Simulation summary

HSE06@PBE run on (010)-oriented m-zirconium(IV) oxide surface, 5.2 Å film finished: calculated Eg = 3.70 eV [experimental value: bulk ZrO2 (P21/c): band gap 5.5 eV]
DFT-PBEsol run on (001)-oriented Al12Mn surface [#204], 3.7 Å film finished: calculated Eg = 0.00 eV
DFT-PBEsol run on Nb2Ca5SrO8 [#139] finished: calculated Eg = 0.00 eV
HSE06@PBE run on (11-20)-oriented NbTaLi2O6 surface [#148], 10.4 Å film finished: calculated Eg = 5.14 eV
DFT-PBE run on AlIn3P3As [#8] finished: calculated Eg = 0.45 eV
DFT-PBE run on (100)-oriented Sn2Au surface [#61], 10.6 Å film finished: calculated Eg = 0.00 eV [experimental value: bulk Sn2Au (Pbca): band gap 0 eV (a metal, no gap)]
DFT-PBE run on (110)-oriented zinc blende boron monophosphide surface [#216], 9.6 Å film finished: calculated Eg = 0.51 eV [experimental value: bulk BP (zinc blende, F-43m): band gap 2.0 eV]
PBE+rVV10L run on B2NSb [P3m1] finished: calculated Eg = 0.00 eV
HSEsol run on (110)-oriented PdCdO2 surface [#53], 7.0 Å film finished: calculated Eg = 1.75 eV
GLLB-SC run on (10-10)-oriented wurtzite aluminium arsenide surface [#186], 13.9 Å film finished: calculated Eg = 2.67 eV [experimental value: bulk AlAs (F-43m): band gap 2.13 eV (indirect)]
HSE03 run on GeSb2Se4 [#160], free-standing 2D crystal, 2 layers (remark: doubtful: the step to a band edge, which was taken from another method's bands, may not hold here) finished: calculated Eg = 0.00 eV
PBE+D3 run on Ge2AsP [#8], free-standing 2D crystal, 2 layers finished: calculated Eg = 0.91 eV
DFT-PBE run on beta-trigermanium tetranitride finished: calculated Eg = 2.14 eV
rVV10 run on Sn4Pt3PdTi4 [#215] finished: calculated Eg = 0.75 eV
DFT-PBE run on (010)-oriented Pb2SeTe surface [#26], 7.5 Å film finished: calculated Eg = 1.09 eV [experimental value: bulk PbSe0.5Te0.5 (alloy, Fm-3m): band gap 0.3 eV (300 K, optical gap)]
HSE06@PBE run on WSSe [P3m1], sheet, 1 layer finished: calculated Eg = 2.36 eV [experimental value: WSSe (P3m1): optical gap 1.84 eV (film, 1 layer, photoluminescence band centre)]